Simulation summary

## K2EuSiSe5 (space group P21/c)
B3LYP results
spin moment of Eu: 6.93 μB

## RbCaF3 (space group Pm-3m)
r²SCAN+D4 results
formation energy: -3.74 eV per atom

## CdI2-type CoBr2
LAK results
bulk modulus: 24 GPa
measured: bulk modulus 24.9 GPa

## cubic spinel ZnGa2O4
BLYP results
bulk modulus: 156 GPa
measured: bulk modulus 233 GPa (spinel)

## MgGa2S4 (space group C2/c, monoclinic)
PBE0 results
theoretical least direct gap: 3.91 eV

## double perovskite Ca2AlTaO6
r²SCAN results
remark: of the electrons alone, at long wavelengths
birefringence: 0.0140

## C15 YFe2
r²SCANh results
lattice constant a: 7.479 Å
measured: a = 7.357 Å (C15 cubic Laves phase, 300 K, powder XRD)

## K2AgVS4 (space group Fddd, orthorhombic)
PBE0 results
formation energy: -1.07 eV per atom